Q: What does PET-OMat-S (machine-learned potential) give for AuInAs2 (C2/m, monoclinic) (biaxial ε_∥ = -1.6%, (001) plane)?
A: The volume is 23.0 Å^3/atom.

Task: estimate the r²SCAN result for Cu2YGeP (I4mm, tetragonal).
Answer: volume 15.9 Å^3/atom

Q: What does GGA-PBEsol give for monoclinic barium bismuthate (C2/m, monoclinic) (biaxial ε_∥ = +1.5%, (001) plane)?
A: The volume is 16.6 Å^3/atom.
In the lab, unstrained BaBiO3 (C2/m) shows a volume of 16.51 Å³/atom (diffraction).

Q: What does HSE give for yttrium pentaphosphide (P21/m, monoclinic)?
A: The volume is 20.1 Å^3/atom.

Task: estimate the mBEEF result for cubic lanthanum titanium trioxide (Pm-3m, cubic) (pressurized to 16 GPa).
Answer: volume 11.3 Å^3/atom
Experimentally, LaTiO3 (Pm-3m) at ambient pressure has a volume of 12.05 Å³/atom (diffraction).

Q: What does GGA-PBEsol give for Co4Ag3Al (Cm) (spins ferromagnetic)?
A: The volume is 13.2 Å^3/atom.

Q: What does r²SCAN give for CuMn2Zr3 (Cmmm, orthorhombic)?
A: The volume is 16.4 Å^3/atom.

Q: What does GGA-PBEsol give for Cu3CdTi8 (C2/m, monoclinic) (uniaxial strain ∥ [001]: -1.2%)?
A: The volume is 15.5 Å^3/atom.